DFT results

crystal, symmetry, case, measured, functional, remark, result
CdCN2 (cadmium carbodiimide), "R-3m, no. 166", (0001) in-plane biaxial strain of +0.5%, -, r2SCAN+D3(BJ)-ATM, -, lowest optical phonon at the zone centre (negative if imaginary) 196.8 cm⁻¹; mean electronic relative permittivity 4.142; long-wavelength refractive index (mean over directions) 2.035; birefringence (extraordinary less ordinary index) 0.647
F6GaV, "R-3, no. 148", (0001) in-plane biaxial strain of +1.5%, -, SevenNet-l3i5 (machine-learned potential), -, volume 13.3 Å³/atom
HgSnSe, P3m1, -, -, GGA-PBEsol, -, energy of formation -0.23 eV/atom
CdTe (cadmium(II) telluride), "P4_2/mnm, no. 136", -, CdTe (F-43m): volume = 34.01 Å³/atom (diffraction), GGA-PBEsol, -, volume 36.0 Å³/atom
Al4AsP2Sb, "R3m, no. 160", -, -, r²SCAN, -, energy of formation -0.53 eV/atom
CdHg2STe3Zn, "Amm2, no. 38", -, -, TASK, doubtful: the gap is so narrow that the bands may be inverted, mean electron mass 0.06 m_e
Ag2CaSnS4, I-42m, -, -, MS0, -, energy of formation -0.72 eV/atom
Ba2NbSnO6, Fm-3m, -, -, TPSS, doubtful: the cell and its end members may not have kept one structure, energy of mixing from BaNbO3 and BaSnO3 in the Pm-3m structure 60.23 meV/atom
Br4CsGeRb, "I4mm, no. 107", (110) in-plane biaxial strain of -1%, -, evGW0@r2SCAN, -, calculated band gap 2.38 eV
RuCuAl2, R3m, on the lattice of AgCuAl2, -, HISS, doubtful, mean Fermi velocity 8.218 10⁵ m/s
AlCuHfRh, "F-43m, no. 216", -, -, HISS, -, density of states within about 0.2 eV of the Fermi level 0.471 states/eV per atom; mean Fermi velocity 5.300 10⁵ m/s; shear modulus (Hill average) 44.20 GPa; Young's modulus (Hill average) 122.2 GPa; elastic constant C11 217.2 GPa; elastic constant C12 151.9 GPa
CsTl2NbSe4, I-42m, -, -, PET-MAD-S 1.6 (machine-learned potential), -, elastic constant C44 2.13 GPa; Poisson's ratio (Hill average) 0.368; longitudinal speed of sound in a polycrystal 2.134 km/s; transverse speed of sound in a polycrystal 0.976 km/s; elastic Debye temperature 100.6 K
AgAuCdS4Si, "I-4, no. 82", -, -, r2SCAN+SOC, doubtful: the cell and its end members may not have kept one structure, energy of mixing from Ag2CdSiS4 and Au2CdSiS4 in the I-42m structure -0.418 meV/atom
GaPdSc, "Cmcm, no. 63", -, -, r²SCAN, -, density 7.100 g/cm³; mean distance to the nearest neighbour 2.679 Å; lattice constant a 4.310 Å; lattice constant b 9.105 Å; lattice constant c 5.272 Å; mean distance from the Ga site to its 12 nearest neighbours 2.875 Å
InGaAl3Sb5, Imm2, -, -, HSE, -, mean electron mass 0.10 m_e
YNbO4, Cmc21, -, "YNbO4 (M fergusonite (monoclinic), C2/c): highest zone-centre phonon = 832 cm⁻¹ (Raman-active modes only, Raman spectroscopy)", MACE-MPA-0 (machine-learned potential), without LO-TO splitting, top optical phonon 861 cm-1
C3SiTa4, "Pmm2, no. 25", -, -, SevenNet-l3i5 (machine-learned potential), doubtful: it relaxed to a cell whose proportions differ from the given one's by over 8%, bulk modulus 248 GPa
Al2PTi6, "P-62m, no. 189", -, -, r²SCAN, -, resistivity from phonons at 300 K (in the basal plane) 117.2 μΩ cm; resistivity from phonons at 300 K (along c) 15.26 μΩ cm; electron-phonon coupling constant λ 0.253; electrons' mean free path at 300 K 5.129 nm
Zn2PbSiSbP3, P1, -, -, PET-MAD-S 1.6 (machine-learned potential), -, shear modulus (Hill average) 35.16 GPa; Young's modulus (Hill average) 89.20 GPa; Poisson's ratio (Hill average) 0.269; longitudinal speed of sound in a polycrystal 4.631 km/s; transverse speed of sound in a polycrystal 2.605 km/s; elastic Debye temperature 302.3 K
Cu4MgSn, "F-43m, no. 216", -, -, r²SCAN, without LO-TO splitting, top optical phonon 311 cm-1
Pb2SSe2Sn, "P-3m1, no. 164", (10-10) in-plane biaxial strain of -2%, -, GGA-PBEsol, -, volume 26.2 Å³/atom
Au2RhSc, "P4/mmm, no. 123", +3% strain applied along the [110] axis, -, PET-MAD-S 1.6 (machine-learned potential), -, "energy relative to the unstrained cell 3.871 meV/atom; uniaxial stress, positive in tension 2.477 GPa"
Ti2GeO6, P-31m, -, -, revTPSS, -, volume 9.9 Å³/atom
wurtzite InSb, P63mc, -1.5% biaxial strain in the (0001) plane, "unstrained InSb (zincblende, F-43m): band gap = 0.17 eV (300 K)", HSE, -, calculated band gap 0.40 eV
HfPtPd2, I4/mmm, -, -, GGA-PBEsol, -, elastic Debye temperature 320.4 K
Al6Cu2Pt3Rh, "I4mm, no. 107", (001) in-plane biaxial strain of -1%, -, r²SCAN, -, lowest optical phonon at the zone centre (negative if imaginary) 61.98 cm⁻¹
TaTi2C3, P4/nmm, -, -, r²SCAN, -, density of states within about 0.4 eV of the Fermi level 0.231 states/eV per atom
La2OTe2, "Ibam, no. 72", -, -, MACE-MPA-0 (machine-learned potential), -, shear modulus (Hill average) 20.42 GPa; Young's modulus (Hill average) 54.62 GPa; Poisson's ratio (Hill average) 0.338; longitudinal speed of sound in a polycrystal 3.594 km/s; transverse speed of sound in a polycrystal 1.779 km/s; elastic Debye temperature 195.2 K
Ga2NiPd, "P4/mmm, no. 123", -, -, GGA-PBEsol, -, energy of formation -0.50 eV/atom
LaCuIrP2, I-4m2, -, -, HSE, -, volume 16.5 Å³/atom
GeMgS4Tl2, "I-42m, no. 121", -, -, HSE, -, calculated band gap 1.47 eV
Al4AsB2P5, "P3m1, no. 156", (0001) in-plane biaxial strain of +0.75%, -, HSE, -, lowest optical phonon at the zone centre (negative if imaginary) 62.71 cm⁻¹